Calculated properties

DFT-HSE06 gives VMoO5 in P4/n (on the r2SCAN+U+rVV10 structure) a computed band gap Eg of 3.2 eV. When VMoO5 (P4/n) is measured, the band gap is 1.6 eV (photoacoustic spectroscopy).

PBE+D3 gives chalcocyanite (copper(II) sulfate) an ε_inf of 7.28.

DFT-PBE predicts that calcium dialuminate (CaAl4O7) in C2/c has an E_f of -3.0 eV/atom. When CaAl4O7 (C2/c) is measured, the formation enthalpy is -4004 kJ/mol (298 K).

rev-vdW-DF2 gives chromium aluminum carbide MAX phase a spin magnetic moment of Cr of 0.43 μB and a spin magnetic moment of C of 0.02 μB.